Computed values

Within PBE0@PBE, a two-dimensional crystal of Al2SeS is found to have a calculated VBM–CBM gap of 3.24 eV.
As measured, GaN (P63mc) has a band gap of 3.5 eV (bulk). hexagonal GaN was studied in LDA, where its calculated VBM–CBM gap equals 1.71 eV.
Ni2H [#166] (uniaxial [0001] strain of +0.5%) was studied in PBE, where its calculated VBM–CBM gap equals 0.00 eV.
Within LDA, ZrSi3 [#139] (at the lattice parameters of ZrGa3) is found to have a calculated VBM–CBM gap of 0.00 eV.
Within HSE06@PBE, Ga3AsP2O12 [C2] (-0.8% biaxial strain in the (001) plane) is found to have a calculated VBM–CBM gap of 5.83 eV.
Cd4AlVO8 [#10] was studied in HSE06, where its calculated VBM–CBM gap equals 1.47 eV.
Within B3LYP, PbSi7C8 [#156] is found to have a calculated VBM–CBM gap of 1.44 eV.
Within PBE, Mn2GaAlSn2 [#99] (antiferromagnetic order between adjacent (001) planes) is found to have a calculated VBM–CBM gap of 0.00 eV.
Within HSE06@PBE, Ge5Si [#44] (ε_biax = +1.5% in the (001) plane, all other strains zero) is found to have a calculated VBM–CBM gap of 0.72 eV.
In experiments on C (diamond, Fd-3m), the band gap is 5.5 eV (298 K). Within r2SCAN, lonsdaleite (C) is found to have a calculated VBM–CBM gap of 3.50 eV.
Al4PAsSb2 [#6] (at the lattice parameters of Ga4PAsSb2) was studied in HSE06+D3(BJ), where its calculated VBM–CBM gap equals 1.38 eV.
SnPbZrTiO6 [#44] (biaxially strained by +1.2% in the (001) plane) was studied in PBEsol, where its calculated VBM–CBM gap equals 1.59 eV.
Measurements on GaAs0.5Sb0.5 (alloy, F-43m) at ambient pressure find a band gap of 0.81 eV. Within PBE, CuPt-ordered Ga2AsSb (P = 3 GPa) is found to have a calculated VBM–CBM gap of 0.00 eV.
Si2GeO6 [#21] (P = 10 GPa) was studied in PBEsol, where its calculated VBM–CBM gap equals 4.82 eV.
HfSn3O8 [#47] (biaxially strained by +1.5% in the (010) plane) was studied in GLLB-SC, where its calculated VBM–CBM gap equals 3.55 eV.
Within mBJ, Mg2ZnO3 [P-6m2] (-1% biaxial strain in the (0001) plane) is found to have a calculated VBM–CBM gap of 3.98 eV.
Within PBEsol, Li2BiNbSe6 [#83] (P = 0.5 GPa) is found to have a calculated VBM–CBM gap of 0.00 eV.
Ta3CN2 [#12] (uniaxial [100] strain of -1%) was studied in PBEsol, where its calculated VBM–CBM gap equals 0.00 eV.
In experiments on CdZn3O4 (alloy, P63mc), the band gap is 2.46 eV (film, near-band-edge luminescence). CdZn3O4 [#6] was studied in r2SCAN, where its calculated VBM–CBM gap equals 0.76 eV.
MgPbF6 [#123] (P = 3 GPa) was studied in PBEsol, where its calculated VBM–CBM gap equals 0.00 eV.
Sr2HfZrO6 [#25] (P = 12 GPa) was studied in PBE0@PBE, where its calculated VBM–CBM gap equals 6.23 eV.
SrAl2TiO6 [#155] was studied in r2SCAN, where its calculated VBM–CBM gap equals 2.14 eV.
Measurements on Sr0.5Ba0.5Nb2O6 (tetragonal tungsten bronze, P4bm) find a band gap of 3.26 eV (ceramic, spectroscopic ellipsometry). BaSrNb4O12 [#10] was studied in PBE0@PBE, where its calculated VBM–CBM gap equals 6.32 eV.
ScGe [#225] was studied in PBE, where its calculated VBM–CBM gap equals 0.00 eV.